Computed values

crystal	symmetry	case	functional	remark	result	experiment
Ca<sub>3</sub>Mg<sub>2</sub>Cu<sub>2</sub>As<sub>4</sub>	#164	-	r2SCAN	-	mean electron mass 0.43 electron masses	-
GeSe2	C2221	on the lattice of SiSe2	PBEsol	without LO-TO splitting	top optical phonon 295 cm⁻¹	-
Mg4PdIn	I422	-	PET-OMat-S (machine-learned potential)	-	energy of formation -0.27 eV per atom	-
BaSr<sub>2</sub>CaTe<sub>4</sub>	#10	-0.5% (100) biaxial strain	HISS	-	theoretical band gap 2.62 eV	-
GaAl<sub>4</sub>As<sub>4</sub>Sb	#119	-	PET-MAD-S 1.6 (machine-learned potential)	without LO-TO splitting	top optical phonon 382 cm⁻¹	-
CsRb<sub>3</sub>AuICl<sub>2</sub>	#6	-	TM	-	energy of formation -1.43 eV per atom	-
BeTe	F-43m	-	MACE-MPA-0+D3(BJ) (machine-learned potential)	without LO-TO splitting	top optical phonon 482 cm⁻¹	BeTe (F-43m): highest zone-centre phonon 461 cm⁻¹ (film, Raman scattering)
AlSb (aluminium antimonide)	#136	-0.5% uniaxial strain parallel to [110]	r2SCAN	without LO-TO splitting	top optical phonon 334 cm⁻¹	unstrained AlSb (F-43m): highest zone-centre phonon 319 cm⁻¹ (infrared reststrahlen reflectivity)
YRh	P63/mmc	-	PBEsol	-	density of states within about 0.2 eV of the Fermi level 0.419 states/eV per atom; mean Fermi velocity 4.614 10⁵ m/s; Drude plasma energy (mean over directions) 3.621 eV; Drude plasma energy (in the basal plane) 3.613 eV; Drude plasma energy (along c) 3.636 eV; resistivity times mean free path, ρλ (mean over directions) 19.52 10⁻¹⁶ Ω m²	-
LaRh2Si2N	I4/mmm	+3% biaxial strain in the (100) plane	HSE06	-	lowest optical phonon at the zone centre (negative if imaginary) 97.30 cm⁻¹	-
Pb4ZnS3Se2	I4mm	-	r2SCAN	-	theoretical smallest direct gap 1.232 eV	-
Al<sub>3</sub>BNP<sub>3</sub>	#8	at 6 GPa	HSE06	-	theoretical band gap 0.74 eV	-
Sr<sub>3</sub>Bi<sub>2</sub>O<sub>8</sub>	#166	-	LDA	-	hole mass (harmonic mean over directions) 0.878 m_e	-
YFe2Ga2C	P4/mmm	+1.5% biaxial strain in the (001) plane	r2SCAN	-	lattice constant a 3.886 Å; lattice constant c 5.446 Å; density 7.109 g/cm³; mean distance to the nearest neighbour 2.240 Å; shortest distance from C to its first shell of neighbours 1.943 Å; longest distance from C to its first shell of neighbours 1.943 Å	-
ScIrGa<sub>2</sub>	#63	-	vdW-DF2	doubtful: it relaxed to a cell whose proportions differ from the given one's by over 8%	volume 18.5 Å³ per atom	-
SrAg5	F-43m	at 1.5 GPa	PBEsol	-	lowest optical phonon at the zone centre (negative if imaginary) 56.15 cm⁻¹	-
Zr3Ti3Sn2P	P-62m	-	r2SCAN	doubtful	resistivity from phonons at 300 K (in the basal plane) 123.1 μΩ cm; resistivity from phonons at 300 K (along c) 25.61 μΩ cm; electron-phonon coupling constant λ 0.145; electrons' mean free path at 300 K 8.901 nm	-
YCuMnGe<sub>2</sub>	#119	-	HSE06	-	density of states within about 0.2 eV of the Fermi level 0.306 states/eV per atom; spin polarisation near the Fermi level -45.51 %; shear modulus (Hill average) 51.86 GPa; Young's modulus (Hill average) 130.1 GPa; elastic constant C11 160.5 GPa; elastic constant C12 41.41 GPa	-
LaInTe<sub>2</sub>	#160	+2% strain along [11-20], no Poisson relaxation	HSE06	-	theoretical smallest direct gap 2.041 eV	-
NSe<sub>2</sub>	#204	-	HSE06+D3(BJ)	-	volume 21.9 Å³ per atom	-
Al<sub>3</sub>AsSb<sub>2</sub>	#44	-	PET-MAD-S 1.6 (machine-learned potential)	-	bulk modulus 55 GPa	-
Ta<sub>5</sub>W	#123	-	HSE06	-	volume 17.7 Å³ per atom	-
AuCoS<sub>2</sub>	#194	-	HSE06	-	mean electron mass 0.55 electron masses	-
InGa<sub>3</sub>N<sub>3</sub>As	#156	-	HSEsol	-	theoretical band gap 0.00 eV	-